First-principles data

| compound | space group | case | method | remark | average volume per atom [A^3/atom] | measured |
|---|---|---|---|---|---|---|
| Sr2NiCuSb2 | P-6m2 | -2.4% biaxial strain in the (0001) plane | HISS+SOC | - | 25 | - |
| Cd3Zn3SeTe5 | P3m1 | +1% uniaxial deformation along [0001] | Stillinger-Weber (force field) | - | 30 | - |
| Pt2Au | I4/mmm | - | PBEsol | - | 16 | - |
| BaPbBO3Br | P3 | - | r2SCAN-L | - | 23 | - |
| TaW5Nb2 | I4/mmm | - | r2SCAN+SOC | - | 17 | - |
| InAl2P2As | P3m1 | - | GFN1-xTB (tight binding) | - | 23 | - |
| Mg2BeHgZn2Te4S2 | P1 | - | PET-OMAD-S (machine-learned potential) | - | 26 | - |
| ZrGeO4 | Cmmm | - | PBEsol | - | 11 | ZrGeO4 (I41/a): volume = 10.41 Å³/atom (diffraction) |
| In4BAs5 | I-4 | - | mBEEF | - | 25 | - |
| ordered In2S2.5Te0.5 | C2/m | - | HSE06 | - | 25 | - |
| HfMoSi2C4 | P3m1 | - | SevenNet-l3i5 (machine-learned potential) | - | 13 | - |
| HfPt2Zn | P4/mmm | - | PET-MAD-S 1.6 (machine-learned potential) | - | 16 | - |
| BaSr2Tl3S3Cl3 | Cm | +1% equibiaxial strain in (001) | r²SCAN | - | 33 | - |
| WRu5N3 | P3m1 | - | MACE-MPA-0 (machine-learned potential) | - | 12 | - |
| lead metaantimonate | C2/m | - | LDA+U | - | 15 | PbSb2O6 (P-31m): volume = 14.49 Å³/atom (diffraction) |
| AlGaSe5 | I-4 | - | PBEsol | - | 24 | - |
| ScSb2S4Br | C2/m | - | HSE06 | - | 25 | - |
| HgSiN2 | I-42d | - | r²SCAN | - | 12 | - |
| Ti4TaC4 | I4/m | - | MACE-MPA-0 (machine-learned potential) | - | 11 | - |
| ZnCdSn3O8 | Cm | - | WC | - | 13 | - |
| titanite-type CaSi2O5 | - | - | r2SCAN+D3(BJ)-ATM | - | 10 | volume = 10.00 Å³/atom (diffraction) |
| Pd2NiIn4 | R-3m | - | PBEsol | doubtful: two programs disagree under PBEsol | 20 | - |
| Ga4PAs3 | P-4m2 | - | r²SCAN | - | 22 | - |
| Hf2NbRu2Cu | P4mm | - | HSE06 | - | 16 | - |
| Y3Pd2Al | P4/mmm | - | PBEsol | - | 22 | - |
| low-cristobalite AlPO4 | C2221 | - | GAM | - | 15 | AlPO4 (P3121): volume = 12.86 Å³/atom (diffraction) |
| ZrSiC2 | Cm | - | r²SCAN | - | 12 | - |
| TiIrPt2 | P4/mmm | - | r²SCAN | - | 15 | - |
| TaCu | P-6m2 | - | PBEsol | - | 15 | - |
| TiNbC2 | R-3m | - | r²SCAN | - | 11 | - |
| sodium nitrate | R32 | - | MS-B86bl | - | 14 | NaNO3 (R-3c): volume = 12.48 Å³/atom (293 K, diffraction) |
| BaRh3Ga2 | P6/mmm | - | PBEsol | - | 18 | - |